When tetrataenite (FeNi) (biaxial ε_∥ = +2%, (001) plane) is calculated with LDA (VWN), the magnetic moment per atom is 1.59 μ_B/atom. As measured, unstrained Fe0.5Ni0.5 (alloy, Fm-3m) has a saturation moment per atom of 1.69 μB (experimental value quoted from Swartzendruber et al.).

We ran RPBE on MnNiF4 (Cmmm) and found that its magnetic moment per atom is 0.50 μ_B/atom.

When Ti4Co5Ni (P4/mmm) (under uniaxial strain of +2.4% in the [100] direction) is calculated with DFT (PBE) (remark: doubtful: the run may have ended in a false, metastable or unconverged electronic or spin state), the magnetic moment per atom is 0.15 μ_B/atom.

When MgCoO2 (P3m1) is calculated with DFT (PBEsol) (remark: not the ground state), the magnetic moment per atom is 0.75 μ_B/atom.

We ran r2SCAN meta-GGA on CaCr7O12 (Im-3) and found that its magnetic moment per atom is 1.00 μ_B/atom.

When VOCl (Pmmn) (biaxial ε_∥ = +2.25%, (001) plane) is calculated with HSE06+D3(BJ), the magnetic moment per atom is 0.67 μ_B/atom.

When Bi2RuCoO6 (C2/m) (at 3 GPa) is calculated with HSE06 hybrid DFT (remark: doubtful), the magnetic moment per atom is 0.46 μ_B/atom.

We ran DFT (PBEsol) on Rb4CrPtF12 (R-3m) and found that its magnetic moment per atom is 0.11 μ_B/atom.

When MoRu2IrO8 (Pmmm) is calculated with DFT (PBE), the magnetic moment per atom is 0.08 μ_B/atom.

When RhCu (Pmma) (under uniaxial strain of -2.4% in the [010] direction) is calculated with DFT (PBE), the magnetic moment per atom is 0.34 μ_B/atom.

We ran PBE+U on α-MnO2 (in the ferromagnetic phase) and found that its magnetic moment per atom is 1.00 μ_B/atom.

We ran DFT (PBE) on FePt (R-3m) (spins antiparallel between neighbouring (10-11) planes) and found that its magnetic moment per atom is 0.00 μ_B/atom. Experiment gives FePt (L1_0, P4/mmm) a saturation moment per atom of 1.7 μB (approximate value, magnetometry).

When kappa-Fe3AlC (Pm-3m) (biaxial ε_∥ = -0.75%, (110) plane) is calculated with AM05, the magnetic moment per atom is 0.31 μ_B/atom.

When GdYN2 (P-6m2) is calculated with revPBE, the magnetic moment per atom is 1.75 μ_B/atom.

We ran DFT (PBE) on PrNi2Sb2 (I4/mmm) (at 1.5 GPa) (remark: not the ground state; doubtful: the cells may be in different spin or electronic states, so their differences needn't come from the stated change) and found that its magnetic moment per atom is 0.47 μ_B/atom.

When CoPt2NiAl4 (I4mm) is calculated with DFT (PBEsol), the magnetic moment per atom is 0.07 μ_B/atom.

When CrNbO4 (Cmmm) (under uniaxial strain of +2.25% in the [010] direction) is calculated with DFT (PBEsol), the magnetic moment per atom is 0.50 μ_B/atom.

We ran DFT (PBE) on FeNiCl4 (Cmmm) and found that its magnetic moment per atom is 0.39 μ_B/atom.

We ran PBE+U on InCoO2 (P41212) and found that its magnetic moment per atom is 0.00 μ_B/atom.

We ran r2SCAN meta-GGA on ordered VS1.75Se0.25 (R3m) and found that its magnetic moment per atom is 0.34 μ_B/atom.

When Ni4ZnO5 (Immm) is calculated with DFT (PBE), the magnetic moment per atom is 0.73 μ_B/atom.

When CoNiO2 (P2/m) (biaxial ε_∥ = +1.6%, (100) plane) is calculated with DFT (PBE), the magnetic moment per atom is 0.00 μ_B/atom.

We ran DFT (PBEsol) on PdCo3 (R-3m) and found that its magnetic moment per atom is 1.35 μ_B/atom.

We ran RPBE on Ti3CrMo2N6 (P-6) ((0001)-plane biaxial strain: +1.5%, cell clamped out of plane) and found that its magnetic moment per atom is 0.06 μ_B/atom.

When ZrVO4 (P-4m2) is calculated with vdW-DF-cx, the magnetic moment per atom is 0.17 μ_B/atom.

We ran DFT (PBEsol) on half-Heusler MnPtSn (F-43m) (biaxial ε_∥ = +2%, (111) plane) and found that its magnetic moment per atom is 1.20 μ_B/atom. Measurements on unstrained MnPtSn (F-43m) find a net moment of 1.14 μB/atom.

We ran PBE+D2 on westerveldite (FeAs) and found that its magnetic moment per atom is 0.00 μ_B/atom.

We ran vdW-DF-cx on Fe2CoPd (P4/mmm) and found that its magnetic moment per atom is 1.92 μ_B/atom.

When BaMnO3 (P63mc) is calculated with PBEsol+U, the magnetic moment per atom is 0.60 μ_B/atom.

When MnPtPdNi (Pmmm) is calculated with DFT (PBE), the magnetic moment per atom is 1.17 μ_B/atom.

We ran DFT (PBE) on MnFeP (P4/nmm) and found that its magnetic moment per atom is 0.00 μ_B/atom.

When MgFeO2 (R-3m) (under uniaxial strain of +2% in the [1-100] direction) is calculated with optB86b-vdW, the magnetic moment per atom is 1.00 μ_B/atom.